First-principles data

Formula, Symmetry, Case, Functional, Remark, Result, measured
LaPdMnGe2, I-4m2, +1% biaxial strain in the (110) plane, r²SCAN, -, lattice parameter a 4.286 Å; c-axis length 10.77 Å; volumetric mass density 7.479 g/cm³; average distance from each atom to its closest neighbor 2.703 Å; d_min(Mn–first shell) 2.567 Å; longest Mn bond length in the first coordination shell 2.567 Å, -
Sc3CoAl4, "Im-3m, no. 229", -, MS-B86bl, -, volume per atom 18 Å^3/atom, -
B1 ZrN, -, (111) plane strained biaxially by -3%, GGA-PBEsol, -, density of states N(E) averaged over approximately EF ± 0.2 eV 0.307 states/eV per atom; Fermi velocity averaged over the Fermi surface 10.18 10⁵ m/s; ħω_p (directional average) 8.789 eV; free-carrier plasma energy in the ab plane 8.859 eV; Drude ħω_p (c-axis component) 8.648 eV; mean ρ0 × λ over crystal directions 6.863 10⁻¹⁶ Ω m², "ZrN (Fm-3m): plasma energy 8.08 eV (film, Drude-Lorentz fit to a published dielectric function), plasma energy 7.66 eV (film, 295 K, Drude-Lorentz fit to published optical spectra)"
RuRh2Pt, I-4m2, -, GGA-PBEsol, -, room-temperature resistivity 8 μΩ cm, -
CaLu2S3, "P-3m1, no. 164", -, PBEsol+U+D3(BJ)-ATM, -, density of states N(E) averaged over approximately EF ± 0.2 eV 0.299 states/eV per atom, -
wolframite InNbO4, -, -, GW (G₀W₀@HSE06), -, calculated bandgap energy 5.4 eV, -
Ti2CoGa3, "P4/mmm, no. 123", -, HSE, -, volume per atom 15 Å^3/atom, -
Sr3BrCl5, "Amm2, no. 38", at the lattice parameters of Ba3BrCl5, GGA-PBEsol, without LO-TO splitting, top zone-centre optical mode 192 cm⁻¹, -
Sc2HfZn6, "P6/mmm, no. 191", -, HSE, -, calculated bandgap energy 0.0 eV, -
InAlPAs, P3m1, at 1 GPa, r²SCAN, -, calculated minimum direct band gap 1.782 eV, -
Y2LuAlS6, "R3, no. 146", -, GGA-PBEsol, without LO-TO splitting, top zone-centre optical mode 339 cm⁻¹, -
GeHfO3, "P2_1/m, no. 11", -, mBEEF, -, average electron effective mass 0.83 m_0, -
Sc2AlN3, "Pmmn, no. 59", -, GGA-PBEsol, -, lattice parameter a 3.054 Å; unit cell dimension b 4.406 Å; c-axis length 9.166 Å; volumetric mass density 4.279 g/cm³; average distance from each atom to its closest neighbor 2.127 Å, -
Ag2AsS3, "Imm2, no. 44", (100) plane strained biaxially by -3%, HSE, doubtful: it relaxed to a cell whose proportions differ from the given one's by over 8%; without LO-TO splitting, top zone-centre optical mode 404 cm⁻¹, -
Mg2ZnO3, P-6m2, "+2% biaxial strain in the (0001) plane, other dimensions held", GW (G₀W₀@r²SCAN), -, calculated minimum direct band gap 4.440 eV, -
ordered In0.5Al0.5P0.5Sb0.5, "P222_1, no. 17", -, r²SCAN, -, ΔEf -0.3 eV per atom, -
In2AlGaP3As, Cm, -0.5% biaxial strain in the (010) plane, GGA-PBEsol, -, lowest zone-center optical phonon frequency (negative if imaginary) 59.99 cm⁻¹, -
Ta2W3Ti2, "R-3m, no. 166", -, EAM (force field), -, C44 77.95 GPa; Voigt-Reuss-Hill Poisson ratio ν_VRH 0.309; longitudinal sound velocity vl (polycrystalline) 4.769 km/s; polycrystalline transverse sound velocity 2.507 km/s; Debye temperature ΘD from the average sound velocity 325.3 K, -
TiZr5, C2/m, -, GGA-PBEsol, -, Debye temperature ΘD from the average sound velocity 216.5 K, -
BaMgPH, P63mc, -, GGA-PBEsol, -, directional harmonic mean hole mass ⟨1/mh*⟩⁻¹ 1.264 m_0; shear modulus (VRH average) 31.17 GPa; isotropic Young's modulus in the Voigt–Reuss–Hill (VRH) scheme 76.43 GPa; C11 90.42 GPa; C12 30.24 GPa, -
PdFe8, I4/mmm, -, optB88-vdW, -, net magnetic moment μ 2.3 Bohr magnetons per atom, -
Hf2CrAuC, "P4/mmm, no. 123", at 4 gigapascals, r²SCAN, -, volume per atom 15 Å^3/atom, -
Ta3Cr, "P4/mmm, no. 123", (100) plane strained biaxially by +2%, PET-OMat-S (machine-learned potential), -, strain energy Es 9.357 meV atom⁻¹; mean in-plane stress σ∥ (positive = tensile) 4.543 GPa, -
scheelite-type HfGeO4, -, -, PET-OMAD-S (machine-learned potential), -, C44 77.75 GPa; frequency of the highest optical mode at Γ in the computed cell 766.3 cm⁻¹; Voigt-Reuss-Hill Poisson ratio ν_VRH 0.318; longitudinal sound velocity vl (polycrystalline) 6.450 km/s; polycrystalline transverse sound velocity 3.334 km/s; Debye temperature ΘD from the average sound velocity 512.1 K, -